NaPdZr2F11 (C2/m): calculated and measured properties

Volume. Calculations give 15 Å³/atom with r2SCAN and 15.57 Å³/atom with PBE. Experiment gives 14.82 Å³/atom (diffraction).